Simulation summary

With r2SCAN+rVV10, we obtain for KNaTe in Pnma a calculated energy band gap of 2.66 eV.

With r2SCAN, we obtain for orthorhombic BaCu3O4 in Cmmm, #65 a magnetization M of 0.00 μ_B/atom.

Calculations on monoclinic Ga4NbO8 in C2/m, #12 with r2SCAN yield a magnetization M of 0.00 μ_B/atom.

Calculations on cubic CrF6Sc in Fm-3m, #225 with r2SCAN yield a calculated energy band gap of 3.28 eV.

Calculations on Sc2In in P63/mmc with r2SCAN yield a ρ_calc of 4.92 g cm⁻³, an energy relative to competing phases of -31 meV per atom, an atomization energy per atom of 3.96 eV atom⁻¹ and a density of states at the Fermi energy of 0.88 per eV per atom.

With r2SCAN, we obtain for orthorhombic GeTa in Pnma, #62 a cell volume per atom of 16.6 A^3/atom.

In experiments on Sr3Cu2Sc2O5S2 (I4/mmm), the optical gap is 3.1 eV (at an unstated temperature). With HSE06, we obtain for Sr3Cu2Sc2O5S2 in I4/mmm a calculated direct band gap of 3.10 eV.

With r2SCAN+U, we obtain for triclinic Ca3Cr2LaO12Ti2 in P1, #1 a bulk modulus B of 190 GPa.

Calculations on hexagonal BPd2Sc(11-20) in P6222, #180 with r2SCAN yield a surface energy σ of 1.77 J/m^2.

With r2SCAN, we obtain for hexagonal AlCMn2(10-12) in P63/mmc, #194 a surface energy σ of 1.86 J/m^2.

Calculations on Rb8Co3O8 in C2/m with r2SCAN yield a G of 9 GPa and an E of 25 GPa.

In the lab, Ga2Se3 (β, Cc) shows a band gap of 1.96 eV (300 K, indirect, electroabsorption). With HSE06, we obtain for Ga2Se3 in R-3c a calculated energy band gap of 0.00 eV.